Q: What does GFN1-xTB (tight binding) give for intermetallic WRu11 in R32?
A: The bulk modulus B is 220 GPa.

Q: What does DFT-PBE give for ordered Ta0.5Nb0.5P in Imm2?
A: The bulk modulus B is 196 GPa.

Q: What does DFT-PBEsol give for SnSi7 in P-4m2?
A: The bulk modulus B is 84 GPa.

Task: estimate the MACE-MPA-0 (machine-learned potential) result for calcium magnesium platinum oxide (CaMgPt6O8) in Pm-3.
Answer: bulk modulus B 179 GPa

Q: What does DFT-PBEsol give for MgGeSSe in R3m?
A: The bulk modulus B is 66 GPa.

Task: estimate the PET-OMat-S (machine-learned potential) result for V3O2F4 in Pmn21.
Answer: bulk modulus B 119 GPa

Task: estimate the SevenNet-0 (machine-learned potential) result for iridium platinum palladium silicide (IrPt2PdSi4) in Pm.
Answer: bulk modulus B 140 GPa

Task: estimate the SevenNet-0 (machine-learned potential) result for CaPbZr2O6 in Amm2.
Answer: bulk modulus B 100 GPa

Task: estimate the DFT-PBE result for Na2TaNbO6 in P4/m.
Answer: bulk modulus B 136 GPa

Q: What does DFT-PBE give for Cs2PbF6 in Fm-3m (on the lattice of Cs2GeF6)?
A: The bulk modulus B is 19 GPa.

Task: estimate the DFT-PBEsol result for Zr2CSn MAX phase in P63/mmc.
Answer: bulk modulus B 140 GPa

Task: estimate the PET-MAD-S 1.6 (machine-learned potential) result for lonsdaleite-type elemental tin.
Answer: bulk modulus B 39 GPa
In experiments on Sn (β, I41/amd), the bulk modulus is 58.2 GPa (293 K).

Q: What does DFT-PBE give for Hf2Si2SeS in P4mm?
A: The bulk modulus B is 111 GPa.

Q: What does PBE+D3(BJ) give for gallium aluminum nitride (GaAl2N3) in I-4m2?
A: The bulk modulus B is 191 GPa.

Q: What does DFT-PBE give for cubic zinc(II) sulfide?
A: The bulk modulus B is 70 GPa.
Experiment gives it a bulk modulus of 75 GPa (zincblende).

Task: estimate the PW91 result for rock-salt scandium(III) nitride in Fm-3m.
Answer: bulk modulus B 202 GPa
As measured, ScN (Fm-3m) has a bulk modulus of 221 GPa (powder, synchrotron XRD in a diamond anvil cell to 53.9 GPa).

Q: What does DFT-PBEsol give for ordered Mg0.5Zn0.5Se in R3m?
A: The bulk modulus B is 55 GPa.

Q: What does optB88-vdW give for L12 TaIr3?
A: The bulk modulus B is 324 GPa.

Q: What does DFT-PBE give for cubic hafnium dioxide?
A: The bulk modulus B is 252 GPa.
As measured, HfO2 (PbCl2 type, Pnma) has a bulk modulus of 340 GPa.

Q: What does rVV10 give for orthorhombic germanium(II) sulfide?
A: The bulk modulus B is 31 GPa.
Experiment gives it a bulk modulus of 40.7 GPa (alpha-SnS type).

Q: What does DFT (LDA) give for YSc2InN4 in I-4m2?
A: The bulk modulus B is 198 GPa.

Q: What does PET-OMat-S (machine-learned potential) give for ruthenium nickel silicide (RuNi2Si6) in I4/mmm?
A: The bulk modulus B is 155 GPa.

Q: What does PET-MAD-S 1.6 (machine-learned potential) give for Zr3GeO8 in Pmmm?
A: The bulk modulus B is 214 GPa.

Task: estimate the PET-OMat-S (machine-learned potential) result for vanadium niobium carbide (VNbC2) in P-6m2.
Answer: bulk modulus B 284 GPa